Within DFT (r2SCAN), MnN$_2$Ti (space group I4$_1$/amd) is found to have a net spin moment of 0.92 μB per atom.

Within r2SCAN+U, MnSi2O5 (space group C2/c) is found to have a V/N of 9.7 Å3/atom.

OsSiTa (space group Ima2) was studied in DFT (PBE), where its E$_{form}$ equals -0.52 eV atom⁻¹.

Mn$_6$O$_{12}$PdSr (space group Immm) was studied in DFT (r2SCAN), where its V/N equals 10.7 Å3/atom.

FHO$_5$Si$_3$ (space group Ama2) was studied in DFT (r2SCAN), where its net spin moment equals 0.00 μB per atom.

Mn$_3$NTi$_5$ (space group P4/mmm) was studied in DFT (r2SCAN), where its V/N equals 13.2 Å3/atom.

Within PBEsol+DMFT at 600 K with a fixed double counting, paramagnetic, L12 Pt$_3$Ti (double counting: fixed, kelvin: 600) is found to have a calculated paramagnetic-phase band gap from dynamical mean-field theory of 0.0 eV, a correlation-induced mass enhancement calculated with DMFT of 1.1, a Sommerfeld coefficient γ per formula unit from DMFT of 3.0 mJ/(mol K²), a largest long-lived local moment along one axis in paramagnetic DMFT of 0.1 μB and a largest DMFT instantaneous on-site magnetic moment (z component) of 1.56 μB.

Experimentally, Cr2SiO4 (Fddd) has a volume of 10.89 Å³/atom (diffraction). Within r2SCAN+U, chromous orthosilicate (space group I4$_1$/amd) is found to have a V/N of 11.8 Å3/atom.